Calculated properties

compound & symmetry & functional & remark & result & expt. \\
\hline
RbCuBr6 & P-1 & r²SCAN+rVV10 shifted to the HSE06 gap & - & refractive index at 589 nm in a direction 29° from the b axis 2.00; refractive index for 589 nm light polarised at an angle of 39° to the a-axis 1.84; refractive index (589 nm, 20° from c) 3.18 & - \\
Eu3YP4O16 & Cm & DFT (r2SCAN) & - & E_form -3.05 eV per atom & - \\
WVHf & Imma & DFT (r2SCAN) & metallic, and in good metals electrons carry most of the heat & K/G 3.56; longitudinal acoustic velocity 4.47 km/s; transverse speed of sound 2.02 km/s; Debye-averaged speed of sound 2.28 km/s; ΘD 264 K; amorphous limit of the lattice thermal conductivity 0.71 W/mK & - \\
Sn3Sc7N2 & I4/mmm & DFT (r2SCAN) & - & unscreened Drude plasma energy 2.33 eV; lowest bare plasma energy over all polarisations 1.47 eV; lowest plasmon energy 14.76 eV; αs (opaque sample) 53 %; visible light transmittance of a 10 nm film 31 %; spectral extent of optical hyperbolicity 0.00 eV & - \\
BaBi2O5 & Cmcm & DFT (r2SCAN) & - & CIELAB lightness 53; colour parameter a* 15; b* value 9; chroma in the CIE L*a*b* colour space 18 & - \\
PtSrH3 & C2/c & DFT (r2SCAN) & - & mean Bader atomic volume of strontium 18.2 Å³; mean Bader atomic volume of platinum 24.4 Å³; mean Bader atomic volume of hydrogen 7.5 Å³ & - \\
ZnZr2La & P4mm & DFT (r2SCAN) & - & Vzz(La) -20.4 ×10²¹ V/m²; quadrupole asymmetry parameter for lanthanum 0.00; modulus of the lanthanum nuclear quadrupole coupling e²Qq/h 102 MHz; highest ν_NQR(La) 21.8 MHz; Vzz(Zn) -1.92 ×10²¹ V/m²; quadrupole asymmetry parameter for zinc 0.00 & - \\
selenium disulfide (SeS2) & P1 & hybrid DFT (HSE06) & - & theoretical bandgap energy 2.44 eV & - \\
Ba8Sb4OF2 & I4/mmm & r²SCAN+rVV10 shifted to the HSE06 gap & - & theoretical absorption onset energy minus bandgap 0.28 eV; E_onset (direct absorption, α = 10/μm) 2.38 eV; coefficient of direct absorption for 589 nm light 5.8 per μm; ideal solar cell efficiency for a 0.5 μm thick absorber with direct absorption only 24.8 % & - \\
OsNdCeI & R3m & r²SCAN+rVV10 & - & Ce local moment (Nd 4f moments not included) 0.20 μB; Os local moment (Nd 4f moments not included) -0.05 μB & - \\
CaAuSi2 & P21/m & DFT (r2SCAN) & - & ⟨ε2^inter⟩ (800–2500 nm) 11 & - \\
CoCr3(PO4)4 & Pm & r²SCAN+U & - & magnetic moment per atom 0.21 μ_B/atom & - \\
SnIn3Pt4La2 & P-4m2 & DFT (r2SCAN) & - & orbital-resolved DOS at EF for La 5d (eV⁻¹ per La atom) 0.84; orbital-resolved DOS at EF for La 4f (eV⁻¹ per La atom) 0.10; orbital-resolved DOS at EF for Pt 5d (eV⁻¹ per Pt atom) 0.25; orbital-resolved DOS at EF for In 5s (eV⁻¹ per In atom) 0.070; orbital-resolved DOS at EF for In 5p (eV⁻¹ per In atom) 0.54; orbital-resolved DOS at EF for Sn 5s (eV⁻¹ per Sn atom) 0.024 & - \\
C6H3I3 & P212121 & r²SCAN+rVV10 & - & volume 18.3 Å³ per atom & volume = 18.62 Å³/atom (161 K, diffraction) \\
CoAsTe & P21/c & DFT (r2SCAN) & - & ρλ product along the least favorable axis 119 ×10⁻¹⁶ Ω m² & - \\
Pd2Ca2As & Immm & DFT (r2SCAN) & - & electronic density of states at the Fermi level N(EF) 0.22 per eV per atom & - \\